{"compound": "OsPaB4", "space_group": "Cmmm, orthorhombic", "method": "r2SCAN", "mean atomic volume [Å³/atom]": 10.4}
{"compound": "Y2LuH4", "space_group": "R-3m, rhombohedral", "method": "r2SCAN", "mean atomic volume [Å³/atom]": 14.4}
{"compound": "RhNbGe", "space_group": "Pnma, orthorhombic", "method": "PBE", "mean atomic volume [Å³/atom]": 15.7}
{"compound": "CuPtNiMn", "space_group": "Pmmm, orthorhombic", "method": "PBE", "mean atomic volume [Å³/atom]": 13.1}
{"compound": "MnCdCs2F6", "space_group": "Fm-3m, cubic", "method": "r2SCAN", "mean atomic volume [Å³/atom]": 17.0}
{"compound": "Mn2O3", "space_group": "C2/c, monoclinic", "method": "r2SCAN+U", "mean atomic volume [Å³/atom]": 10.3, "observed": "Mn2O3 (Ia-3): volume = 10.45 Å³/atom (diffraction)"}
{"compound": "GdO3H3", "space_group": "R3c, rhombohedral", "method": "r2SCAN+rVV10", "mean atomic volume [Å³/atom]": 10.8, "observed": "GdO3H3 (P63/m): volume = 9.00 Å³/atom (diffraction)"}
{"compound": "OsCeB2", "space_group": "Pnma, orthorhombic", "method": "r2SCAN", "mean atomic volume [Å³/atom]": 12.8}
{"compound": "RuPuSr2O6", "space_group": "I4/m, tetragonal", "method": "r2SCAN", "mean atomic volume [Å³/atom]": 13.9}
{"compound": "Sr2SiS4", "space_group": "P21, monoclinic", "method": "r2SCAN", "mean atomic volume [Å³/atom]": 25.5}
{"compound": "Ta2Si", "space_group": "I4/mcm, tetragonal", "system": "without spin polarization", "method": "PBE", "mean atomic volume [Å³/atom]": 16.2}
{"compound": "H2SiO2", "space_group": "R-3m, rhombohedral", "method": "r2SCAN", "mean atomic volume [Å³/atom]": 13.2}
{"compound": "PtO2", "space_group": "P63mc, hexagonal", "method": "optB86b-vdW", "mean atomic volume [Å³/atom]": 12.0}
{"compound": "FeSc3C4", "space_group": "Immm, orthorhombic", "method": "r2SCAN", "mean atomic volume [Å³/atom]": 11.2, "observed": "volume = 11.16 Å³/atom (293 K, diffraction)"}
{"compound": "CsBi", "space_group": "I41/a", "method": "PBE", "mean atomic volume [Å³/atom]": 52.5}
{"compound": "FeP2O4F4", "space_group": "C2, monoclinic", "method": "r2SCAN+U", "mean atomic volume [Å³/atom]": 15.3}
{"compound": "Cs5Au2Bi", "space_group": "R-3m", "method": "PBE", "mean atomic volume [Å³/atom]": 57.3}
{"compound": "NiBe2B2", "space_group": "Pmmn", "method": "PBE", "mean atomic volume [Å³/atom]": 8.4}
{"compound": "WTe2", "space_group": "Pa-3, cubic", "system": "without spin polarization", "method": "r2SCAN+rVV10", "mean atomic volume [Å³/atom]": 24.4}
{"compound": "VRbO3", "space_group": "Pbcm, orthorhombic", "method": "PBE", "mean atomic volume [Å³/atom]": 18.5, "observed": "volume = 17.18 Å³/atom (diffraction)"}
{"compound": "ZrPtH", "space_group": "Cmcm", "method": "r2SCAN", "mean atomic volume [Å³/atom]": 13.1}
{"compound": "TiScSi", "space_group": "P4/nmm, tetragonal", "method": "r2SCAN", "mean atomic volume [Å³/atom]": 18.2}
{"compound": "La2Ba3As4", "space_group": "P63/mcm, hexagonal", "method": "r2SCAN", "mean atomic volume [Å³/atom]": 33.9}
{"compound": "PbPtPu", "space_group": "F-43m, cubic", "method": "r2SCAN", "mean atomic volume [Å³/atom]": 26.0}